compound  space group  system  functional  computed energy band gap [eV]  experiment
Y2Pt  Pnma  (001) surface, 4.4 Å film  HSE06  0.00  -
monoclinic AgSe₄SiSn  #5  -  HSE12  0.00  -
Ta8Ir  I4/mmm  -  r2SCAN  0.00  -
rhombohedral C₂Zr₃  #166  (112̄0)-oriented surface, 9.9 Å film  v2-sregTM  0.00  -
orthorhombic InPt₄  #74  -  PBEsol  0.00  -
Ga₃YZn  -  slab model of the (100) surface, about 8 Å thick, with Al for the outermost Ga  PBEsol  0.00  -
monoclinic MoS₈W₃  #6  -  HSE06+D3(BJ)  1.51  Mo0.25W0.75S2 (alloy, P63/mmc): optical gap 1.9 eV (1 layer, reflectance contrast at room temperature)
cubic PPdS  #198  (001)-oriented surface, 14.5 Å film  HSE06  0.00  bulk PPdS (Pbcn): optical gap 1.38 eV (single crystal, 298 K, optical transmission)
orthorhombic GaNiYb  #62  -  HSE06  0.00  -
HfPt2S3Se3  Cm  sheet, 1 layer  rVV10  0.61  -
monoclinic GePd₅  #12  (110)-oriented surface, 4.4 Å film  HSE06  0.00  -
orthorhombic CaO₂  #71  (001)-oriented surface, 9.1 Å film  HSE06  4.05  -